Within GFN1-xTB (tight binding), hexagonal-diamond Ge (P63/mmc) (+0.5% uniaxial strain along [11-20]) is found to have a lowest optical phonon at the zone centre (negative if imaginary) of 48.91 cm⁻¹. beta-Y2Si2O7 (C2/m) was studied in PBEsol, where its shear modulus (Hill average) equals 59.35 GPa, its Young's modulus (Hill average) equals 156.6 GPa, its Poisson's ratio (Hill average) equals 0.320, its longitudinal speed of sound in a polycrystal equals 7.448 km/s and its transverse speed of sound in a polycrystal equals 3.836 km/s. Experimentally, it has a shear modulus of 65 GPa, a Young's modulus of 170 GPa and a Poisson's ratio of 0.32. Ta4AlSiC2 (Pm) (at 20 gigapascals) was studied in PBEsol, where its density of states within about 0.2 eV of the Fermi level equals 0.333 states/eV per atom. Within PBEsol, SnWO5 (I4mm) is found to have a volume of 19 Å³/atom. Within PBEsol, HfZrO4 (P-4m2) (on the lattice of HfTiO4) is found to have a calculated band gap of 4.3 eV. rock-salt ScSe (Fm-3m) was studied in LDA (remark: without LO-TO splitting), where its top optical phonon equals 258 cm-1. Within AM05, LiTl (Fd-3m) is found to have a density of states within about 0.2 eV of the Fermi level of 0.353 states/eV per atom, a mean Fermi velocity of 6.249 10⁵ m/s, an elastic constant C11 of 23.22 GPa, an elastic constant C12 of 30.36 GPa and an elastic constant C44 of 14.47 GPa. SiGe (P21/m) (-1% biaxial strain in the (001) plane) was studied in GFN1-xTB (tight binding) (remark: without LO-TO splitting), where its top optical phonon equals 447 cm-1. Experimentally, Si0.5Ge0.5 (diamond-type random alloy, Fd-3m) has a highest zone-centre phonon of 490 cm⁻¹ (film, 300 K, Raman scattering).